At the PBEsol level, CuHf2N4Y in No. 63 shows a volume per atom of 11.8 Å3/atom. At the r2SCAN level, the (10-10) face of CaNi2 in No. 194 (4.3 Å thin film) (remark: doubtful) shows a work function φ of 2.61 eV. According to r2SCAN, Pt substituting for Pd (next to 6 Cu and 6 Pd) in Pd6Ag2Cu3 in R-3m (5.56% Pt) has a unit-cell edge length a of 2.758 Å, a lattice parameter c of 72.48 Å, a mean dopant-site bond length (CN = 12) of 2.686 Å and a change in cell volume per atom of 0.007 %. According to LDA, the V_Te[0] defect (next to 3 Zr) in Se2Te2TiZr in No. 156 (pure-element reservoirs, 24-atom supercell) (remark: doubtful: it includes the strain energy of another functional's geometry) has a formation enthalpy of 3.00 eV. According to r2SCAN+rVV10, the Pd_Co defect in CoSn2 in No. 140 (1 out of 8) has an average DOS within approximately ±0.4 eV of the Fermi level of 0.459 states/eV per atom. At the PBEsol level, GdFeO3-type O3TiY shows an average DOS within approximately ±0.4 eV of the Fermi level of 0.390 states/eV per atom, a spin polarisation near the Fermi level of 64.10 % and a max. atomic spin moment ms of 0.660 Bohr magnetons. As measured, O3TiY (Pnma) has an ordered moment of 0.753 μB (for Ti, the component along the 7.6 Å axis, at 2 K, by neutron diffraction, on a powder). According to PET-OMat-S (machine-learned potential), the (100) surface of In5P2AsSb2 in Imm2 (6.5 Å film) has a surface energy γ of 0.44 J/m². At the vdW-DF-cx level, a sheet of V2CAs2 in R-3m (1 layer) shows an average DOS within approximately ±0.2 eV of the Fermi level of 0.699 states/eV per atom.